r²SCAN+D3(BJ) predicts that C4H21NO6 [P2_1/m] (pressurized to 2 GPa) has a calculated minimum direct energy gap of 5.487 eV.
TM predicts that NbCu3 [Fm-3m] has a mean density of states in a window of roughly ±0.2 eV centred on E_F of 0.372 states/eV per atom and a mean Fermi velocity ⟨v_F⟩ of 4.049 10⁵ m/s.
DFT (r2SCAN) gives IrNb2O8Ru [Imm2] a first-shell Nb bond distance (max.) of 2.061 Å.
DFT (r2SCAN) predicts that BaO11Sb2Ta2 [Cm] has an electron band mass of 0.57 m_e.
r²SCAN+SOC gives Ag3InPd3Sb [Imm2] (+2.4% biaxial strain parallel to (010)) a mean density of states in a window of roughly ±0.2 eV centred on E_F of 0.363 states/eV per atom.
SCAN gives BrH4InNa2O4 [P4/nmm] (in the unit cell of Na2H4InO4Cl) an electron band mass of 0.42 m_e.
DFT (r2SCAN) gives CsCl-type BiU (remark: doubtful; without LO-TO splitting) a highest phonon wavenumber at q = 0 (without LO–TO splitting) of 92 1/cm.
PET-MAD-S 1.6 (machine-learned potential) predicts that Mo4Si3W [I4/mcm] has a B_0 of 227 GPa.
PET-MAD-S 1.6 (machine-learned potential) predicts that BaSiH6 [Fm-3m] has a ΔH_f of -0.12 eV atom⁻¹.
PBEsol+D3(BJ) gives Bi2CuLiO2S2 [P-4m2] a calculated band gap E_g of 0.70 eV.
vdW-DF2 gives AlAu2BaGa [Pmm2] ([010], [001] shear strain component = +3.6%) a calculated band gap E_g of 0.00 eV.
DFT (PBEsol) predicts that LaO6Sn2Ta [Fm-3m] has a V/N of 15.7 Å^3/atom.
SevenNet-l3i5 (machine-learned potential) gives Fe6Ga2N [P4/mmm] a B_0 of 196 GPa.
hybrid DFT (HSE06) gives Hf2GeAs3 [P-4m2] a calculated band gap E_g of 0.00 eV.
r²SCAN+rVV10 predicts that CoSc2Ta [Imm2] ((010) plane strained biaxially by +2%, remaining dimensions unchanged) has a calculated band gap E_g of 0.00 eV.
hybrid DFT (HSE06) predicts that ordered Al2Te1.5Se1.5 [Cm] (in the unit cell of Al4Te3S3) has a calculated minimum direct energy gap of 2.951 eV.
rVV10 predicts that C8H12O4 [P-1] (pressurized to 2 GPa) has a calculated minimum direct energy gap of 3.104 eV.
HSE06+BSE gives As2O6Ra [P-31m] a ground-state direct-exciton binding energy of 0.704 eV and a refractive index at 589 nm including excitonic effects of 1.939.
optB88-vdW predicts that NiAs-type NbS [P6_3/mmc] (uniaxially strained by -2.25% along [11-20]) has a V/N of 15.6 Å^3/atom. When unstrained NbS (P63/mmc) is measured, the volume is 15.42 Å³/atom (diffraction).
HSE06@PBE predicts that a sheet of As4S3Te3 (remark: doubtful) has a CBM depth below vacuum of 4.81 eV.
PET-OMat-S (machine-learned potential) predicts that Cd5Sn3 [P4/mmm] has a V/N of 25.1 Å^3/atom.
PBEsol+SOC predicts that AlCo2 [P6_3/mmc] has a mean density of states in a window of roughly ±0.2 eV centred on E_F of 1.719 states/eV per atom, a maximum atom-resolved spin moment of 1.261 μB and a largest magnitude of the atomic orbital moment μ_L of 0.108 μB.
DFT (PBEsol) predicts that MnO4Ti [P2_1/c] (+1% biaxial strain parallel to (001)) has a net magnetization of 0.00 μ_B/atom.
DFT (PBEsol) gives Li2Sn2Y [P4/nmm] a V/N of 21.1 Å^3/atom.